DFT (r2SCAN) run on TbRe₂SiC [Cmcm] finished: formation energy = -0.55 eV per atom
r2SCAN+rVV10 run on trirutile MgSb₂O₆ finished: formation energy = -2.02 eV per atom; vs lab value: formation enthalpy -2.007 eV/atom (bystromite (tetragonal), powder, 298.15 K, high-temperature oxide melt solution calorimetry)
DFT (r2SCAN) run on CaTc₃Co₃P₄ [P6̄m2] finished: formation energy = -0.66 eV per atom
DFT (r2SCAN) run on Cs₂₀K₆Si₆O₂₅ [P1] finished: formation energy = -2.06 eV per atom
r2SCAN+rVV10 run on CsCu₂Si [P6₃/mmc] finished: formation energy = -0.05 eV per atom
r2SCAN+rVV10 run on NaTaF₆ [R3̄] finished: formation energy = -3.48 eV per atom
DFT (r2SCAN) run on ThFe₂GeSi [I4mm] finished: formation energy = -0.48 eV per atom
DFT (r2SCAN) run on CaLa [P4/mmm] finished: formation energy = 0.12 eV per atom
r2SCAN+rVV10 run on Ag₃I₂Cl [Cmcm] finished: formation energy = -0.38 eV per atom
r2SCANh run on RbNaMg₂H₆ [P4/mmm] finished: formation energy = -0.30 eV per atom
r2SCAN+rVV10 run on WTc₆Pt [Fm3̄m] finished: formation energy = 0.01 eV per atom
DFT (PBE) run on LaPdSi₂ [Cmcm] finished: formation energy = -0.86 eV per atom